Calculated properties

We ran DFT-PBE on TaZrCN (R3m, No. 160) (+3% (0001) biaxial strain) and found that its average volume per atom is 12.2 Å3/atom.
We ran DFT-HSE06 on ZrCe$_3$O$_8$ (P4/mmm, No. 123) (input structure in space group P$\bar{4}$m2) and found that its calculated band gap is 3.60 eV.
We ran DFT (LDA) on a sheet of ZrAsBr (+1.2% uniaxial strain in its plane, at right angles to a shortest lattice vector) (remark: doubtful) and found that its electron affinity χ is 3.76 eV.
We ran rVV10 on wurtzite CdTe (P6$_3$mc, No. 186) and found that its calculated band gap is 0.35 eV. Experiment gives CdTe (P63mc) a band gap of 1.47 eV (film, UV-Vis absorption).
We ran r2SCAN+D3(BJ) on trigonal Se (-1.5% strain applied along the [11$\bar{2}$0] axis) and found that its calculated smallest direct gap is 1.228 eV. When unstrained Se (P3221) is measured, the smallest direct gap is 1.95 eV (at an unstated temperature).
We ran DFT-r2SCAN on MnNbF7 (P21/m) and found that its magnetic moment per atom is 0.56 μB per atom.
We ran WC on SnGaCu (I4mm, No. 107) and found that its electronic density of states near the Fermi level (within about 0.2 eV) is 0.396 states/eV per atom and its Fermi-surface average of v$_F$ is 11.30 10⁵ m/s.
We ran DFT-PBEsol on InAuZnO$_4$ (R3m, No. 160) and found that its theoretical density is 8.084 g/cm³, its mean nearest-neighbor separation is 2.076 Å, its cell length a is 3.526 Å, its lattice parameter c is 25.25 Å and its mean bond length between the In site and its 5 nearest neighbours is 2.097 Å.
We ran RPBE on MoTaS$_2$Te$_2$ (P3m1, No. 156) (+0.8% (0001) biaxial strain) and found that its electronic density of states near the Fermi level (within about 0.2 eV) is 0.571 states/eV per atom.
When CdCl2-type NiCl2 (R-3m) is calculated with vdW-DF-C09, the lowest Γ-point phonon frequency excluding acoustic modes (imaginary reported as negative) is 182.0 1/cm.
When PdPtFe$_2$ (P4/mmm, No. 123) is calculated with DFT-PBEsol, the electronic density of states near the Fermi level (within about 0.2 eV) is 0.662 states/eV per atom, the Fermi-surface average of v$_F$ is 4.677 10⁵ m/s, the spin polarization near the Fermi level is -50.93 % and the max. atomic spin moment m$_s$ is 2.913 Bohr magnetons.
When MgZnO2 (R-3m) is calculated with PBEsol+D3, the lowest Γ-point phonon frequency excluding acoustic modes (imaginary reported as negative) is 125.8 1/cm.